Calculated properties

r2SCAN+rVV10 run on BiInWSe5 in P-3 finished: calculated smallest valence-to-conduction band separation at the same k-point = 0.47 eV
HSE06 run on tetragonal BaBe5P4 in I-4m2 finished: calculated smallest valence-to-conduction band separation at the same k-point = 0.50 eV
r2SCAN+U+rVV10 run on delafossite CuCrO2 finished: calculated smallest valence-to-conduction band separation at the same k-point = 2.65 eV [lab value: smallest direct gap 3.24 eV (powder, 295 K, diffuse reflectance)]
HSE06 run on CaMg2I6 in P-31m finished: calculated smallest valence-to-conduction band separation at the same k-point = 4.03 eV, calculated SOC-corrected band gap = 3.73 eV